{"formula": "Cu₄In₃AlO₈", "sg": "#10", "xc": "DFT-PBEsol", "energy of formation [eV/atom]": -1.38}
{"formula": "La₃Ag₃AuSn₄", "sg": "#8", "xc": "PET-MAD-S 1.6 (machine-learned potential)", "energy of formation [eV/atom]": -0.68}
{"formula": "Be₃ZnO₄", "sg": "#38", "xc": "DFT-PBE", "remark": "doubtful: it includes the strain energy of another functional's geometry", "energy of formation [eV/atom]": -2.26}
{"formula": "Ba4Zr2SnPbO12", "sg": "I4/mmm", "xc": "DFT-PBEsol", "energy of formation [eV/atom]": -2.73}
{"formula": "HfSnS4", "sg": "Imma", "xc": "DFT-PBE", "energy of formation [eV/atom]": -0.91}
{"formula": "YSc₃Al₂N₆", "sg": "#156", "xc": "DFT-PBE", "energy of formation [eV/atom]": -1.53}
{"formula": "theta-TaN", "xc": "DFT-r2SCAN", "energy of formation [eV/atom]": -1.35, "experiment": "TaN (phase not stated): formation enthalpy = -59 kcal/mol (298 K)"}
{"formula": "M-YTaO₄", "sg": "#15", "xc": "BLYP", "remark": "doubtful: it includes the strain energy of another functional's geometry", "energy of formation [eV/atom]": -3.47, "experiment": "formation enthalpy = -2067 kJ/mol (powder, 298 K, oxide melt solution calorimetry)"}
{"formula": "beta-pyrochlore CsW₂O₆", "xc": "DFT (LDA)", "energy of formation [eV/atom]": -2.52}
{"formula": "VCr₃", "sg": "#225", "xc": "MACE-MPA-0 (machine-learned potential)", "energy of formation [eV/atom]": -0.05}
{"formula": "ScAlN₂", "sg": "#31", "xc": "PET-OMAD-S (machine-learned potential)", "energy of formation [eV/atom]": -1.61}
{"formula": "CdZnSeTe", "sg": "#160", "xc": "DFT-PBEsol", "energy of formation [eV/atom]": -0.49}